First-principles data

Crystal, Symmetry, Case, lab value, Functional, Remark, Result
SbNbO4, Cmmm, at 8 GPa, -, DFT (PBEsol), doubtful, lowest optical phonon frequency at Γ (imaginary shown as negative) -162.4 cm⁻¹
tetragonal indium sesquioxide (In2O3), P-4m2, -, "In2O3 (Ia-3): formation enthalpy = -925.8 kJ/mol, or -1.919 eV/atom (298 K, Kubaschewski thermochemical tables)", SevenNet-0 (machine-learned potential), -, heat of formation -1.3 eV atom⁻¹
tetragonal InGaN2, P4/mmm, -, -, PET-OMat-S (machine-learned potential), -, heat of formation 0.2 eV atom⁻¹
orthorhombic PdNiGeSi, Pmn21, -, -, vdW-DF2, -, electronic DOS in a window of about ±0.2 eV centered on the Fermi energy 0.263 states/eV per atom
trigonal Sc3AlIn2N6, P31m, -, -, DFT-LDA, -, directional harmonic mean hole mass ⟨1/mh*⟩⁻¹ 1.416 m0
tetragonal HfZrCu2Si4, P4mm, -2% biaxial strain in the (001) plane, -, DFT (PBEsol), -, electronic DOS in a window of about ±0.2 eV centered on the Fermi energy 0.368 states/eV per atom
rhombohedral Al2NP, R3m, -0.75% biaxial strain in the (0001) plane, -, revPBE, without LO-TO splitting, highest optical phonon frequency at Γ 622 cm⁻¹
cubic BaLaTi2O6, Fm-3m, -, -, DFT-LDA, -, electronic DOS in a window of about ±0.2 eV centered on the Fermi energy 0.244 states/eV per atom
fluorite-type PtGa2, -, +0.8% biaxial strain in the (001) plane, -, DFT (PBE), -, lowest optical phonon frequency at Γ (imaginary shown as negative) 151.9 cm⁻¹
orthorhombic Ga2AlN3, Imm2, -, -, r2SCAN meta-GGA, -, "lowest optical phonon frequency at Γ (imaginary shown as negative) 180.3 cm⁻¹; average high-frequency dielectric constant 5.005; n_avg (long-wavelength limit, mean over directions) 2.237"
monoclinic SiGe5N8, Pm, +1.6% uniaxial strain along [010], -, PET-OMAD-S (machine-learned potential), -, strain energy per atom 3.580 meV per atom; stress along the uniaxial loading direction (positive for tension) 5.886 GPa
Pt2Mo-type VNi2, Immm, "+2% uniaxial strain along [100], other dimensions held", -, PET-OMAD-S (machine-learned potential), -, strain energy per atom 4.419 meV per atom; stress along the uniaxial loading direction (positive for tension) 6.165 GPa